Simulation summary

Within DFT-r2SCAN, trigonal Mg1 S3 Y2 in P-3m1 is found to have an average volume per atom of 20.1 Å^3/atom.
Experiment gives unstrained BeO (P42/mnm) a volume of 6.97 Å³/atom (diffraction). Within MN15, BeO in P42/mnm (-1% uniaxial strain along [110]) is found to have an average volume per atom of 7.1 Å^3/atom.
monoclinic H1 I2 Tl1 in C2/c was studied in r²SCAN+rVV10, where its average volume per atom equals 36.5 Å^3/atom.
orthorhombic Al4 Cu2 Rh1 in Cmmm was studied in r²SCAN+SOC, where its average volume per atom equals 14.2 Å^3/atom.
Within Stillinger-Weber (force field), trigonal Cd1 Hg5 Te6 in P3m1 (-1.6% uniaxial strain along [0001]) is found to have an average volume per atom of 33.5 Å^3/atom.
monoclinic Cu2 Hg1 S1 Se3 Ti1 in Cm was studied in HISS+SOC, where its average volume per atom equals 22.6 Å^3/atom.
Experimentally, CaWO4 (I41/a) has a volume of 13.02 Å³/atom (298 K, diffraction). Within PET-OMAD-S (machine-learned potential), tetragonal calcium tungstate in I41/amd is found to have an average volume per atom of 14.9 Å^3/atom.
Within DFT-PBEsol, tetragonal B2 Ga1 N2 P1 in I-4m2 (-1.2% biaxial strain in the (001) plane) is found to have an average volume per atom of 9.4 Å^3/atom.
orthorhombic Cr1 Ir6 Mo2 Zn3 in Cmmm was studied in DFT-PBEsol, where its average volume per atom equals 13.8 Å^3/atom.
In experiments on Li2O (Fm-3m), the volume is 8.23 Å³/atom (diffraction). antifluorite lithium oxide was studied in r²SCAN-L, where its average volume per atom equals 7.9 Å^3/atom.
Within rMS-RPBEl, tetragonal In1 Pd2 Zn1 in P4/mmm is found to have an average volume per atom of 15.8 Å^3/atom.
Within DFT-PBEsol, BaIr2O6 in P-31m is found to have an average volume per atom of 14.9 Å^3/atom.